tetragonal Al6P5As (P-4m2), pressure: 2 GPa | GFN1-xTB (tight binding) | cell volume per atom: 20.9 Å³ per atom
tetragonal GaInSe2 (P4/mmm) | PBEsol+D3(BJ) | compression modulus: 70 GPa
trigonal InSc2N3 (P-3m1), +2.4% shear deformation between [0001] and [1-100] | GGA-PBEsol | harmonic average of the effective mass of holes over crystal directions: 0.407 m_e
monoclinic Ni3CoGe2Si2 (Pm) | GGA-PBEsol | volumetric mass density: 7.344 g/cm3 | nearest-neighbor distance averaged over all atoms: 2.288 Å | lattice parameter a: 5.286 Å | unit cell dimension b: 3.264 Å | lattice parameter c: 5.719 Å | lattice angle β of the conventional cell: 90.04 deg
trigonal NiCo4Rh (P3m1), +1.5% uniaxial deformation along [1-100] | PET-OMat-S (machine-learned potential) | elastic strain energy: 2.225 meV atom⁻¹ | uniaxial stress σ (positive in tension): 4.054 GPa
CaSrTi2O6 (Amm2) | MACE-MPA-0 (machine-learned potential) | cell volume per atom: 12.2 Å³ per atom
trigonal Zn2SSe (P3m1), +3% (0001) biaxial strain, out-of-plane dimension fixed | GGA-PBEsol | harmonic average of the effective mass of holes over crystal directions: 0.313 m_e | elastic strain energy: 17.67 meV atom⁻¹ | mean in-plane normal stress in the tension-positive convention: 4.437 GPa
cubic Fe2Ni (Fm-3m) | SevenNet-0 (machine-learned potential) | compression modulus: 123 GPa [lab value: Fe2Ni (alloy, Fm-3m): bulk modulus 101.6 GPa (298 K, adiabatic)]